Computed values

[MS2] Th2S3 (Pnma, No. 62): atomic volume = 23 Å^3/atom [measured: volume = 23.61 Å³/atom (diffraction)]
[r2SCANh] CsSCN (Pnma, No. 62): c33 = 27.7 GPa, c44 = 2.4 GPa, c66 = 3.3 GPa
[B3LYP] H-form P4O10: atomic volume = 19 Å^3/atom [measured: volume = 14.59 Å³/atom (diffraction)]
[BLYP] C15 ScAl2: lattice parameter a = 7.649 Å [measured: a = 7.58 Å (Cu2Mg type)]
[r2SCAN+D3] K2SiO3 (P21/c, No. 14): lattice parameter a = 6.232 Å, b lattice parameter = 12.652 Å, c lattice constant = 15.654 Å, lattice angle β = 107.46 deg
[r2SCAN+rVV10] tistarite (Ti2O3): site-resolved spin magnetic moment of Ti = 0.00 μB
[DFT-r2SCAN] LuNi2B2C (I4/mmm, No. 139): longitudinal wave velocity vl = 6.04 km/s, Debye temperature (ΘD) = 469 K [measured: Debye temperature = 409 K (single crystal, 77 K, from elastic constants, from ultrasonic single-crystal elastic constants)]
[RPBE] YIG (Y3Fe5O12): computed minimum direct band gap = 0.86 eV [measured: band gap = 2.8 eV]
[vdW-DF-cx] monoclinic NiP2: ΔEf = -0.4 eV atom⁻¹ [measured: formation enthalpy = -129 kJ/mol, or -0.4457 eV/atom (powder, thermochemical tables)]
[PET-OMat (a learned potential that was trained on PBE), at its own relaxed structure and not DFT's] Cr5Ge3 (I4/mcm): ΔEf = 0.0 eV atom⁻¹
[optB88-vdW] beta-KBH4: ΔEf = -0.5 eV atom⁻¹ [measured: KBH4 (Fm-3m): formation enthalpy = -227.4 kJ/mol (298 K)]
[MACE-MPA-0 (a learned potential that was trained on PBE), at its own relaxed structure and not DFT's] AuCu3-type LaPd3: ΔEf = -0.8 eV atom⁻¹
[G0W0 and the Bethe-Salpeter equation, for the lowest exciton, which may be dark or indirect] xenotime YPO4, r²SCAN-relaxed geometry: computed optical (excitonic) gap = 8.14 eV [measured: optical gap = 8.55 eV (powder, 7 K, exciton peak in VUV luminescence excitation spectrum)]
[DFT-PBE] LiYF4 (I41/a, No. 88): ΔEf = -3.8 eV atom⁻¹
[r2SCAN+rVV10] berthierite (FeSb2S4): lattice parameter a = 11.452 Å, b lattice parameter = 3.747 Å, c lattice constant = 14.103 Å [measured: a = 11.401, b = 3.758, c = 14.148 Å (diffraction, on the paper's own axes)]
[B3LYP] CsCl-type ScRh: ΔEf = -1.3 eV atom⁻¹ [measured: formation enthalpy = -189 kJ/mol]